First-principles data

formula	space group	system	theory	remark	result	measured
tetragonal MoNiSr2O6	-	-	r2SCAN+U	-	crystal elongation from the Wulff construction 1.054; degree of flatness of the equilibrium particle shape 1; average surface energy of the equilibrium crystal shape 1.17 J/m²; formation energy of a 5 nm nanoparticle -2.382 eV per atom	-
SnAg5Mg2	No. 55	point defect O_i	DFT (r2SCAN)	-	O binding energy (one added atom) 2.36 eV; V(host + one O atom) − V(host) 9.7 Å^3; Δμ_tot of the cell upon incorporation of a single O atom 0.00 μ_B	-
ZnNi6Sb	No. 187	-	DFT (r2SCAN)	-	cell volume per atom 12 Å³ per atom	-
ScRuB2	Pnma	-	DFT (r2SCAN)	-	shear modulus G 126 GPa; Young's modulus of elasticity 318 GPa	-
GaInAg2Te4	No. 82	(110) face	DFT (r2SCAN)	-	surface energy 0.5 J/m²	-
W2Ta8Ti	No. 12	-	DFT (r2SCAN)	-	cell volume per atom 18 Å³ per atom	-
HgInPSe	R3m	-	hybrid DFT (HSE06)	-	computed bandgap 0.6 eV	-
Sr3ZnSe4	P-43m	-	hybrid DFT (HSE06)	-	computed minimum vertical gap between the valence and conduction bands 2.57 eV	-
Al9Co2Sr	No. 191	(10-10) face, no spin	DFT (r2SCAN)	-	surface energy 1.4 J/m²	-
NiCoAs2	No. 164	(10-11) face	DFT (r2SCAN)	-	surface energy 1.0 J/m²	-
Ti7Pb24GeO40	No. 1	(1-10) face	DFT (r2SCAN)	perhaps lowered by a distortion	surface energy 0.5 J/m²	-
NdBN	No. 63	-	DFT (r2SCAN)	4f moments left out	magnetic moment per atom 0.0 μB/atom	-
CaO2	No. 15	-	r2SCAN0	-	computed bandgap 6.8 eV	-
MnCd3Te4	No. 25	-	r2SCAN+rVV10	-	incompressibility 43 GPa	-
Ga2SbP	No. 122	neutral point defect V_Ga, Ga-rich	DFT (r2SCAN)	-	defect formation energy 3.1 eV	-
Al2Gd3	No. 136	-	r2SCAN, from the Fermi surface	-	average Drude plasma frequency 1.86 eV	-
WBa2O5	No. 62	(100) face	DFT (r2SCAN)	-	surface energy 0.6 J/m²	-
double perovskite CoSr2TeO6	-	-	DFT (r2SCAN)	-	magnetic moment per atom 0.0 μB/atom	-
CaSn(BO3)2	R-3	-	derived from HSE06, and from the study of self-trapping (r2SCAN, with the carrier's self-interaction removed), with any spin-orbit correction	-	computed band gap (including any spin-orbit correction) minus the self-trapped hole level depth 3.91 eV	-
Y2CS	No. 166	-	hybrid DFT (HSE06)	-	formation energy per atom -1.5 eV per atom	-
Pd2B	No. 164	-	DFT (r2SCAN)	-	cell volume per atom 13 Å³ per atom	Pd2B (Pnnm): volume 12.47 Å³/atom (diffraction)
Sn2FeHf4	No. 140	-	DFT (r2SCAN)	-	computed bandgap 0.0 eV	-
NdB6	No. 221	-	DFT (r2SCAN)	-	mass density 4.93 g/cc; Fermi-level density of states 0.103 per eV per atom	density 4.93 g/cm³
Al4Fe3Tc2	No. 164	(10-10) face	DFT (r2SCAN)	-	surface energy 2.1 J/m²	-